{"formula": "monoclinic PbPTe3", "sg": "No. 14", "xc": "PBEsol", "reciprocal of the direction-averaged inverse hole effective mass [mₑ]": 0.356}
{"formula": "2H-WSe2", "sg": "P63/mmc", "xc": "optB88-vdW", "reciprocal of the direction-averaged inverse hole effective mass [mₑ]": 0.794, "expt.": "WSe2 (monolayer, P63/mmc): hole mass 0.45 m_e (monolayer, temperature dependence of Shubnikov-de Haas oscillation amplitude)"}
{"formula": "tetragonal Pb3Sn2ZnS6", "sg": "No. 99", "xc": "LDA", "reciprocal of the direction-averaged inverse hole effective mass [mₑ]": 0.149}
{"formula": "monoclinic ScIn3Al2N6", "sg": "No. 8", "xc": "BLYP", "reciprocal of the direction-averaged inverse hole effective mass [mₑ]": 1.209}
{"formula": "WMoTe4", "case": "sheet, +1.2% in-plane biaxial strain", "xc": "PBE", "reciprocal of the direction-averaged inverse hole effective mass [mₑ]": 0.496, "strain energy [meV per atom]": 3.531, "average in-plane stress (tensile positive) [N/m]": 1.223}
{"formula": "tetragonal Li2TaNbO6", "sg": "No. 83", "xc": "PBE", "remark": "doubtful", "reciprocal of the direction-averaged inverse hole effective mass [mₑ]": 1.784}
{"formula": "orthorhombic CsO3Cl", "sg": "No. 31", "xc": "LDA", "remark": "doubtful", "reciprocal of the direction-averaged inverse hole effective mass [mₑ]": 2.696}
{"formula": "orthorhombic Sc2ZrO5", "sg": "No. 36", "xc": "PBEsol", "remark": "doubtful", "reciprocal of the direction-averaged inverse hole effective mass [mₑ]": 1.270}
{"formula": "monoclinic Ge6SeTe5", "sg": "No. 8", "xc": "LDA", "reciprocal of the direction-averaged inverse hole effective mass [mₑ]": 0.145, "isotropic shear modulus μ (Hill approximation) [GPa]": 32.98, "VRH-averaged elastic modulus E [GPa]": 79.84, "Poisson's ratio (Hill)": 0.211, "longitudinal wave speed cL in a polycrystal [km/s]": 3.781}
{"formula": "gamma-CuI", "sg": "No. 216", "xc": "GFN1-xTB (tight binding)", "reciprocal of the direction-averaged inverse hole effective mass [mₑ]": 0.829, "expt.": "hole mass 1.4 m_e (from emission band temperature shift, exciton-electron collision emission)"}
{"formula": "monoclinic Ga3Al3As2Sb4", "sg": "No. 8", "xc": "PBE", "reciprocal of the direction-averaged inverse hole effective mass [mₑ]": 0.131}
{"formula": "orthorhombic Si2N2O", "sg": "No. 36", "case": "+1% isotropic strain within the (001) plane", "xc": "revPBE+D3(BJ)", "reciprocal of the direction-averaged inverse hole effective mass [mₑ]": 2.688, "strain energy [meV per atom]": 1.768, "average of the two in-plane principal stresses (tension taken as positive) [GPa]": 2.538}
{"formula": "rhombohedral Ti2Pt2GeSi", "sg": "No. 160", "case": "-1% isotropic strain within the (11-20) plane", "xc": "PW91", "reciprocal of the direction-averaged inverse hole effective mass [mₑ]": 0.753}
{"formula": "Al2O3", "sg": "R-3", "case": "-1% uniaxial strain along [0001]", "xc": "PBEsol", "remark": "doubtful", "reciprocal of the direction-averaged inverse hole effective mass [mₑ]": 1.647}
{"formula": "monoclinic Si4SSe7", "sg": "No. 5", "xc": "r2SCAN", "reciprocal of the direction-averaged inverse hole effective mass [mₑ]": 1.048}
{"formula": "orthorhombic CdZn3O4", "sg": "No. 38", "xc": "PBE", "remark": "doubtful: the gap is so narrow that the bands may be inverted", "reciprocal of the direction-averaged inverse hole effective mass [mₑ]": 0.197}